Simulation summary

[MACE-MPA-0 (machine-learned potential)] Cd2HgO3 in #12: V/N = 14.1 Å^3/atom
[HSEsol] Li2MgS3SeZr in #6: theoretical lowest direct bandgap = 1.353 eV, hole conductivity effective mass (directional harmonic mean) = 0.650 m0
[GW (G₀W₀@PBE)] HfO2 in #152: theoretical lowest direct bandgap = 6.364 eV [lab value: HfO2 (monoclinic, P21/c): smallest direct gap 5.61 eV (powder, 300 K, diffuse reflectance)]
[PBEsol+DMFT] Co3Mn2Ni3Pt4 in #10, +4.5% biaxial strain parallel to (001): max. long-lived d moment (PM state) = 3.670 Bohr magnetons, largest instantaneous d-shell moment m_inst = 3.802 Bohr magnetons
[TM] alpha-GeSe in #62, +1.5% [010] uniaxial strain, lateral dimensions fixed: average electron effective mass = 0.27 m0
[DSH] La2NaO4Rb in #187: theoretical lowest direct bandgap = 6.624 eV
[GGA-PBEsol] LiRhSnZr in #216: hole conductivity effective mass (directional harmonic mean) = 0.937 m0, isotropic shear modulus μ (Hill approximation) = 72.14 GPa, Hill Young's modulus EH = 184.1 GPa, second-order elastic constant C11 = 200.3 GPa, second-order elastic constant C12 = 104.8 GPa
[r²SCAN] MnPd9Ta2 in #123: second-order elastic constant C13 = 153.6 GPa, second-order elastic constant C33 = 274.8 GPa, second-order elastic constant C44 = 109.5 GPa, maximum local spin moment = 4.441 Bohr magnetons, isotropic Poisson ratio (VRH) = 0.305, longitudinal wave velocity of the polycrystalline aggregate = 5.022 km/s
[TPSS] Ca6O2SiSn in #123: theoretical band gap = 0.00 eV
[SevenNet-l3i5 (machine-learned potential)] CuLiSe in #194: second-order elastic constant C11 = 112.7 GPa, second-order elastic constant C12 = 112.3 GPa, second-order elastic constant C13 = 18.08 GPa, second-order elastic constant C33 = 39.33 GPa, second-order elastic constant C44 = 6.08 GPa
[r²SCAN] Co2FePd2 in #107 (remark: doubtful: it relaxed to a cell whose proportions differ from the given one's by over 8%): average DOS within approximately ±0.2 eV of the Fermi level = 0.746 states/eV per atom, spin polarization P close to the Fermi level = -66.31 %, isotropic shear modulus μ (Hill approximation) = 53.01 GPa, Hill Young's modulus EH = 145.2 GPa, second-order elastic constant C11 = 257.2 GPa, second-order elastic constant C12 = 109.8 GPa
[rVV10] C20H18 in #5, 1.5 GPa (remark: without LO-TO splitting): highest Γ-point phonon frequency = 3120 cm⁻¹
[HSE06+D3] Cl5Nb in #194 (remark: doubtful): hole conductivity effective mass (directional harmonic mean) = 4.984 m0
[DD-RSH-CAM] C17H15NO4 in #1: theoretical band gap = 5.29 eV
[GGA-PBEsol] CuN2Zr in #156: bulk elastic modulus = 199 GPa
[HSE06+D3(BJ)] CTe2 in #64: theoretical lowest direct bandgap = 1.361 eV